{"formula": "KGd2CuS4", "sg": "Cmcm", "xc": "Boltzmann equation in the hybrid HSE06", "ratio of coherences' conductivity κC to total lattice thermal conductivity at room temperature (Boltzmann equation, HSE06) [%]": 6.16, "mean ratio of phonon linewidth to phonon frequency at room temperature from the Boltzmann equation with HSE06 force constants [%]": 2.50}
{"formula": "Pb2O3 (lead sesquioxide)", "sg": "P2_1/c, #14", "xc": "HSE", "computed VBM–CBM gap [eV]": 2.00}
{"formula": "Ag2MgSiS4", "sg": "Pc, #7", "xc": "HSE", "computed minimum direct energy gap [eV]": 3.30}
{"formula": "Cu2MgSiSeS3", "sg": "Cm, #8", "xc": "HSE", "formation energy [eV/atom]": -0.81}
{"formula": "Li4ThPt2", "sg": "P4_2/mnm, #136", "xc": "r²SCAN", "density [g/cm³]": 8.81, "E_hull (compound itself excluded from the hull) [meV/atom]": 10, "cohesive energy (E_coh) [eV/atom]": 4.01, "Fermi-level density of states [per eV per atom]": 0.44}
{"formula": "Sc2Si(100) surface", "sg": "Pnma, #62", "xc": "r²SCAN+rVV10", "specific surface energy [J/m^2]": 1.69}
{"formula": "Ta7Mo5(001) surface", "sg": "P4/mmm, #123", "xc": "r²SCAN", "specific surface energy [J/m^2]": 2.95}
{"formula": "MgZn4Se5", "sg": "P3m1, #156", "xc": "r²SCAN, an upper bound", "E_nonpolar − E_polar [meV/atom]": 139.4, "barrier height ΔE for switching the polarization from +P to −P [meV/atom]": 194.9}
{"formula": "chalcopyrite BeSnAs2", "sg": "I-42d, #122", "xc": "evGW0 from r²SCAN", "Eg^dir (evGW₀) [eV]": 1.78}
{"formula": "CuMg2AlSe4", "sg": "I-42m", "xc": "HSE", "computed VBM–CBM gap [eV]": 2.76}
{"formula": "Rb2Hg3Sn2S8", "sg": "P2_1/c, #14", "xc": "r²SCAN+rVV10", "computed VBM–CBM gap [eV]": 2.09, "measured": "Rb2Hg3Sn2S8 (monoclinic): band gap 2.4 eV"}
{"formula": "CsErCdTe3", "sg": "Cmcm, #63", "xc": "Boltzmann equation in r²SCAN+rVV10", "coherence fraction κC/(κP + κC) at room temperature from r2SCAN BTE calculations [%]": 7.00, "κ_lat anisotropy (most conductive over least conductive direction) at room temperature in r2SCAN with a dispersion correction": 3.53, "lattice thermal conductivity along the least conductive direction at room temperature (dispersion-corrected r2SCAN) [W/m·K]": 0.46, "r2SCAN+vdW average phonon linewidth-to-frequency ratio at room temperature [%]": 2.0, "lattice thermal conductivity (κxx + κyy + κzz)/3 at room temperature (r2SCAN, BTE) [W/m·K]": 1.10}
{"formula": "Sc5Ga2Sb(105) surface", "sg": "I4/mcm, #140", "xc": "r²SCAN+rVV10", "specific surface energy [J/m^2]": 1.36}
{"formula": "Gd5Y3O12", "sg": "I212121", "case": "temperature: 300, grain: 20, mass of: Gd, mass: 88.9", "xc": "Boltzmann equation in r²SCAN, with Gd's mass set to 88.9", "mean phonon Γ/ω at room temperature (r2SCAN BTE, atomic mass of one species altered) [%]": 1.41, "coherence fraction κC/(κP + κC) at room temperature from r2SCAN BTE calculations with one element's mass modified [%]": 7.60, "4-phonon to total scattering rate ratio τ_4ph⁻¹/τ_tot⁻¹ for heat-carrying modes with one element's mass rescaled (phonon BTE, r2SCAN, 300 K) [%]": 2.1, "mean free path Λ50 at which the normalized cumulative κ_lat reaches 0.5 (r²SCAN BTE, one element's mass modified, T = 300 K) [nm]": 118.5}
{"formula": "SbTeS3", "sg": "P21/m", "xc": "r²SCAN+rVV10", "density [g/cm³]": 4.29, "E_hull (compound itself excluded from the hull) [meV/atom]": 157, "cohesive energy (E_coh) [eV/atom]": 2.91, "Fermi-level density of states [per eV per atom]": 0.35}
{"formula": "Na2CoGeO4", "sg": "Pc", "xc": "HSE06, on the structure from r²SCAN+U", "ε∞": 2.81}
{"formula": "LN-type zinc metastannate", "xc": "PBE0", "bandgap calculated with the PBE0 hybrid functional [eV]": 3.83, "measured": "band gap 3.4 eV"}
{"formula": "MgHfO3", "sg": "R-3", "case": "temperature: 300, mass of: Hf, mass: 24.3", "xc": "Boltzmann equation in r²SCAN, with Hf's mass set to 24.3", "average lattice thermal conductivity at room temperature (BTE, r2SCAN) with the atomic mass of one element changed [W/m·K]": 13.13, "largest principal value of the r2SCAN BTE lattice thermal conductivity tensor at room temperature with the mass of one element artificially altered [W/m·K]": 13.45, "lattice thermal conductivity along the least conductive direction at room temperature (BTE, r2SCAN, one element's atomic mass modified) [W/m·K]": 12.49, "κL,max/κL,min at room temperature (r²SCAN, BTE, mass of one element modified)": 1.08, "isotopically pure average lattice thermal conductivity at room temperature (r2SCAN, BTE, one element's mass changed) [W/m·K]": 13.26, "mean phonon Γ/ω at room temperature (r2SCAN BTE, atomic mass of one species altered) [%]": 1.42}
{"formula": "Cu5Ge", "sg": "R32, #155", "xc": "r²SCAN", "average volume per atom [A^3/atom]": 12.0}
{"formula": "UFeSi", "sg": "Pnma", "xc": "r²SCAN", "average volume per atom [A^3/atom]": 16.6, "measured": "volume 16.23 Å³/atom (diffraction)"}
{"formula": "Fe7Co2", "sg": "P-3m1, #164", "xc": "r²SCAN", "computed VBM–CBM gap [eV]": 0.00}
{"formula": "MgHf3N4", "sg": "R-3m", "xc": "first-order quasi-harmonic phonons in HSE06 (with r²SCAN's k-mesh correction)", "HSE06 volume at room temperature including vibrational effects [A^3/atom]": 11.49, "fraction of the positive contribution to thermal expansion canceled by modes with negative Grüneisen parameters at room temperature (HSE06) [%]": 0.00}
{"formula": "Sr2Pd2Ge", "sg": "Fdd2, #43", "xc": "r²SCAN", "density [g/cm³]": 6.40, "E_hull (compound itself excluded from the hull) [meV/atom]": -37, "cohesive energy (E_coh) [eV/atom]": 3.89, "Fermi-level density of states [per eV per atom]": 0.10}
{"formula": "InGaO2", "sg": "Ima2, #46", "xc": "r²SCAN", "bulk modulus [GPa]": 65}